Calculated properties

Pb2TiSnO6 (space group P4/mmm) | SevenNet-l3i5+D3(BJ) (machine-learned potential) | bulk modulus 160 GPa
RuNbCN (space group P-6m2) | PET-OMAD-S (machine-learned potential) (remark: without LO-TO splitting) | top optical phonon 594 cm⁻¹
ThHf2O6 (space group C2/m, no. 12) | DFT-PBEsol | theoretical smallest direct gap 5.018 eV
ZrMo2NbN4 (space group Cmmm, no. 65) | LDA (VWN) | theoretical band gap 0.00 eV
MgPbGe2N4 (space group Cm, no. 8), at 2 GPa | PBE0@PBE | theoretical band gap 2.70 eV
Sc6Mn6OsGa16 (space group Immm, no. 71) | DFT-PBE | lattice constant a 8.695 Å | lattice constant b 8.723 Å | lattice constant c 12.63 Å
PtNiGe2 (space group Pmc21, no. 26), -1.6% biaxial strain in the (001) plane | DFT-PBE | volume 15.1 Å³ per atom
δ-HAlO2 (space group Pmn21, no. 31) | r2SCAN+D4+SOC | shear modulus (Hill average) 151.9 GPa | Young's modulus (Hill average) 355.1 GPa | Poisson's ratio (Hill average) 0.169 | longitudinal speed of sound in a polycrystal 10.35 km/s | transverse speed of sound in a polycrystal 6.531 km/s [lab value: shear modulus = 145.2 GPa (single crystal, Brillouin scattering), longitudinal speed of sound = 10.04 km/s (single crystal, 295 K, Brillouin scattering), transverse speed of sound = 6.41 km/s (single crystal, 295 K, Brillouin scattering)]